Calculated properties

ordered Hf0.5Zr3Ti2.5FeSe2 (No. 8) by PBEsol => volume 17.2 Å³ per atom
LaOH (No. 216) by PBEsol => volume 14.8 Å³ per atom
ordered Ba0.5Sr0.5Hg2 (No. 216) by PBEsol => volume 28.0 Å³ per atom
MoCo2Ni (No. 119) by r²SCAN => volume 11.7 Å³ per atom
Mg2Pb3S4Se (No. 166) by r²SCAN => volume 23.5 Å³ per atom
Ag5ZnP (No. 123) by r²SCAN => volume 17.5 Å³ per atom
Nb2Mo3 (C2/m) by PBEsol => volume 16.1 Å³ per atom
MgZrSb2 (No. 164) by PET-OMat-S (machine-learned potential) => volume 25.9 Å³ per atom
HgSb2S2Cl2 (No. 12) by PBEsol => volume 26.4 Å³ per atom
Ca6CuPd2Au3 (No. 65) by LDA => volume 21.0 Å³ per atom
K2O (No. 136) by r²SCAN => volume 25.7 Å³ per atom [expt.: K2O (Fm-3m): volume 22.22 Å³/atom (diffraction)]
Hf3Zr3GaSb2 (P-62m) by PET-OMAD-S (machine-learned potential) => volume 21.0 Å³ per atom